Compound & Symmetry & System & measured & Theory & Remark & V/N [Å3/atom] \\
\hline
cubic ordered Fe$_{3}$Si$_{0.5}$Ge$_{0.5}$ & Pm$\bar{3}$, cubic & 1 + 1 superlattice & - & PET-OMat-S (machine-learned potential) & - & 11.7 \\
Hf3Nb3Sn2 & R32 & 1 + 1 superlattice & - & PBEsol & - & 19.5 \\
Nd$_2$InAl & No. 123 & - & - & PBEsol+U & - & 29.0 \\
Ca6SiGeO2 & P4/mmm & 1 + 1 superlattice & - & PBEsol & - & 20.3 \\
tetragonal MgNbFeCo & P4/mmm, tetragonal & 2 + 2 superlattice & - & PBEsol & - & 13.2 \\
hexagonal Nb$_{2}$PB & P6$_{3}$/mmc, hexagonal & - & - & PET-OMat-S (machine-learned potential) & - & 14.3 \\
Ti2CO & P4/mmm & - & - & r²SCAN & - & 9.9 \\
tetragonal MnCo$_{3}$Ga$_{4}$ & P4/mmm, tetragonal & - & - & PBEsol & - & 11.8 \\
monoclinic LaAlTeSe & Pm, monoclinic & 1 + 1 superlattice & - & PET-OMAD-S (machine-learned potential) & - & 26.7 \\
CrFePt2 intermetallic & Pmm2, No. 25 & - & - & PBEsol & not the ground state; doubtful & 13.2 \\
tetragonal Zr$_{4}$Mn & I4/m, tetragonal & - & - & MACE-MPA-0 (machine-learned potential) & - & 20.5 \\
ZrGeO4 & I41/amd & - & ZrGeO4 (I41/a): volume 10.41 Å³/atom (diffraction) & HSE06 & - & 11.7 \\
hexagonal ScCo$_{3}$B$_{2}$ & P6/mmm, hexagonal & - & volume 10.27 Å³/atom (diffraction) & PET-OMat-S (machine-learned potential) & - & 10.2 \\
hexagonal Ti$_{2}$GaO & P6$_{3}$/mmc, hexagonal & - & - & r2SCAN+D3(BJ) & - & 12.5 \\
MgCoPtSi2 & C2/m & 1 + 1 superlattice & - & r²SCAN & - & 15.1 \\
trigonal Ni$_{2}$Ga$_{2}$Al & P$\bar{3}$m1, trigonal & - & - & HSE12s & - & 13.4 \\
tetragonal Co$_{6}$NiPt & P4/mmm, tetragonal & 2 + 2 superlattice & - & EAM (force field) & - & 11.6 \\
layered lithium niobite & - & - & volume 9.66 Å³/atom (diffraction) & HSE06 & - & 9.4 \\
cubic titanium disulphide & - & - & TiS2 (C2/m): volume 39.12 Å³/atom (diffraction) & PET-OMat-S (machine-learned potential) & - & 19.8 \\
trigonal Hf$_{3}$Zr$_{3}$MnInBi & P3, trigonal & 2 + 2 superlattice & - & PBEsol & - & 20.9 \\
trigonal Bi$_{2}$Se$_{2}$ICl & P3m1, trigonal & 2 + 2 superlattice & - & r2SCAN+D3(BJ) & - & 32.2 \\
Ba2SrMgS4 & P2/m & - & - & MACE-MPA-0 (machine-learned potential) & - & 28.1 \\
cubic Zr$_{3}$In & Pm$\bar{3}$n, cubic & - & Zr3In (Pm-3m): volume 22.18 Å³/atom (diffraction) & r²SCAN & - & 22.5 \\
tetragonal TaNbRu$_{2}$Co$_{2}$Al$_{2}$ & P$\bar{4}$m2, tetragonal & 2 + 2 superlattice & - & PBEsol & - & 13.7 \\